Calculated properties

PtAg (10-11) surface (space group No. 164), 9.3 Å thick film / r²SCAN / avg. NN distance r<sub>NN</sub> 2.723 angstrom / slab thickness between the outermost nuclei 9.214 angstrom / shortest interatomic contact 2.671 angstrom
TaMo<sub>3</sub>S<sub>4</sub>Te<sub>4</sub> (space group No. 6) / r2SCAN+rVV10 / a 5.850 angstrom / lattice parameter b 3.366 angstrom / length of lattice vector c 13.66 angstrom
LiAg3Cl4 (space group I-42m), (100) surface, 14.5 Å film / WC (remark: doubtful: it includes the strain energy of another functional's geometry) / specific surface energy 0.3 J/m²
powellite (calcium molybdenum oxide) / HSE03 / calculated largest energy gap near the Fermi level 4.800 eV / calculated E<sub>gap</sub> (HOMO-LUMO) 4.800 eV [experimental value: band gap = 3.87 eV (powder, optical band gap)]